DFT-HSE06 predicts that TaV2N3 (P4/mmm, no. 123) (remark: without LO-TO splitting) has an ω_max(Γ) of 707 cm^-1.

DFT-PBEsol predicts that Pt4SiGe3 (Pmm2, no. 25) (remark: without LO-TO splitting) has an ω_max(Γ) of 350 cm^-1.

DFT-PBEsol predicts that NaCaAlH6 (F-43m, no. 216) (lattice fixed to that of NaSrAlH6) (remark: without LO-TO splitting) has an ω_max(Γ) of 1492 cm^-1.

EAM (force field) gives Ta4FeCo (I422, no. 97) (sheared by +1.5% between the [110] and [001] axes) (remark: without LO-TO splitting) an ω_max(Γ) of 304 cm^-1.

r2SCAN+D3(BJ) gives BaSr4N2Se2 (C2/m, no. 12) (lattice fixed to that of BaSr4N2S2) (remark: without LO-TO splitting) an ω_max(Γ) of 398 cm^-1.

PET-MAD-S 1.6 (machine-learned potential) predicts that WIn2AsO8 (Cmmm, no. 65) (remark: without LO-TO splitting) has an ω_max(Γ) of 820 cm^-1.

DFT-PBEsol predicts that MgHfN2 (R-3m) (remark: without LO-TO splitting) has an ω_max(Γ) of 649 cm^-1.

PET-OMat-S (machine-learned potential) predicts that Sr2PbS3 (P-3m1) (remark: without LO-TO splitting) has an ω_max(Γ) of 247 cm^-1.

DFT-r2SCAN gives YScGe2O7 (C2, no. 5) (biaxially strained by -0.8% in the (001) plane) (remark: without LO-TO splitting) an ω_max(Γ) of 923 cm^-1.

DFT-r2SCAN gives Al3W2Mo (P2/m) (remark: without LO-TO splitting) an ω_max(Γ) of 373 cm^-1.

r2SCAN+D3(BJ) predicts that cinnabar-type HgSe (P3_221, no. 154) (remark: without LO-TO splitting) has an ω_max(Γ) of 223 cm^-1. Experimentally, HgSe (F-43m) has a highest zone-centre phonon of 133 cm⁻¹ (90 K, Raman scattering).

DFT-HSE06 predicts that Cs2TiSe3 (Cmcm, no. 63) (lattice fixed to that of Cs2ZrSe3) (remark: without LO-TO splitting) has an ω_max(Γ) of 359 cm^-1.

DFT-r2SCAN gives Ta6WPt (I4/mmm, no. 139) (remark: without LO-TO splitting) an ω_max(Γ) of 193 cm^-1.

PET-OMat-S (machine-learned potential) predicts that kesterite Cu2ZnGeS4 (I-4) (remark: without LO-TO splitting) has an ω_max(Γ) of 346 cm^-1.

SevenNet-l3i5 (machine-learned potential) predicts that La2PtPdP2 (P-6m2, no. 187) (remark: without LO-TO splitting) has an ω_max(Γ) of 261 cm^-1.

rVV10 gives SnO (Pmn21) (-2% biaxial strain in the (001) plane) (remark: without LO-TO splitting) an ω_max(Γ) of 472 cm^-1.

DFT-HSE06 gives AlCu (P6/mmm, no. 191) (remark: doubtful: differences from other cells or methods may come from unequal k-meshes, smearings or other settings; without LO-TO splitting) an ω_max(Γ) of 344 cm^-1.

PET-MAD-S 1.6 (machine-learned potential) gives LuSc2InN4 (P4/mmm, no. 123) (remark: without LO-TO splitting) an ω_max(Γ) of 525 cm^-1.

PET-MAD-S 1.6 (machine-learned potential) predicts that Tl4SiGe3P4 (Cm, no. 8) (remark: without LO-TO splitting) has an ω_max(Γ) of 360 cm^-1.

GAM predicts that In2Ga2As3Sb (P3m1, no. 156) (under 1 GPa) (remark: without LO-TO splitting) has an ω_max(Γ) of 236 cm^-1.

DFT-PBEsol gives Mg2HfTiN4 (P2/m) (remark: without LO-TO splitting) an ω_max(Γ) of 695 cm^-1.

MACE-MPA-0 (machine-learned potential) predicts that Cd4Bi2O (I4/mmm, no. 139) (remark: without LO-TO splitting) has an ω_max(Γ) of 315 cm^-1.

PET-MAD-S 1.6 (machine-learned potential) gives K6Au2IBr3 (C2, no. 5) (remark: without LO-TO splitting) an ω_max(Γ) of 137 cm^-1.

MACE-MPA-0 (machine-learned potential) predicts that BaSr3Sn4O12 (P4/mmm) (remark: without LO-TO splitting) has an ω_max(Γ) of 708 cm^-1.

DFT-r2SCAN gives CsRbSn2O3 (R-3m) (remark: without LO-TO splitting) an ω_max(Γ) of 695 cm^-1.

DFT-r2SCAN predicts that BaSrBi2O2Te3 (Cm, no. 8) (remark: without LO-TO splitting) has an ω_max(Γ) of 511 cm^-1.

MACE-MPA-0 (machine-learned potential) predicts that CrCu2Pd (P4/mmm) (on the lattice of CrPt2Pd) (remark: without LO-TO splitting) has an ω_max(Γ) of 188 cm^-1.

HISS gives TiTaWAl (Pmmm, no. 47) (remark: without LO-TO splitting) an ω_max(Γ) of 363 cm^-1.

r2SCAN+rVV10 predicts that SnSe (Fmm2, no. 42) (remark: without LO-TO splitting) has an ω_max(Γ) of 168 cm^-1.

DFT-PBEsol gives MgNiZn (Imma, no. 74) (remark: without LO-TO splitting) an ω_max(Γ) of 326 cm^-1.

DFT-r2SCAN predicts that LaSeF (R-3m, no. 166) (remark: without LO-TO splitting) has an ω_max(Γ) of 371 cm^-1.

DFT-r2SCAN predicts that orthorhombic tridymite (SiO2) (C222_1, no. 20) (ε_[001] = -1%, uniaxial) (remark: without LO-TO splitting) has an ω_max(Γ) of 1261 cm^-1. When unstrained SiO2 (P42/mnm) is measured, the highest zone-centre phonon is 966.2 cm⁻¹ (Raman).